Simulation summary

According to DFT (r2SCAN), Hf5Zr5Pt6 [Amm2] (+1% biaxial strain in the (001) plane) has a volume of 19.7 Å³ per atom.

Experimentally, unstrained CdO (Fm-3m) has a volume of 12.95 Å³/atom (diffraction). At the DFT (PBEsol) level, monteponite (cadmium oxide) (uniaxially strained by +1.6% along [110]) shows a volume of 13.2 Å³ per atom.